Simulation summary

[PET-OMat-S (machine-learned potential)] FePtPdNi in Pmmm, +1.5% isotropic strain within the (010) plane: mean atomic volume = 13.8 Å^3/atom
[MACE-MPA-0 (machine-learned potential)] ordered Sc₀.₅In₀.₂₅Al₀.₂₅N in P2/m, uniaxial strain ε = +2.25% along [001]: mean atomic volume = 11.2 Å^3/atom
[MS2] rock-salt TaC in Fm-3m: mean atomic volume = 11.0 Å^3/atom; vs expt.: volume 11.04 Å³/atom (diffraction)
[WC] Y3TlZnP4 in P-43m, -0.8% biaxial strain in the (001) plane: mean atomic volume = 28.9 Å^3/atom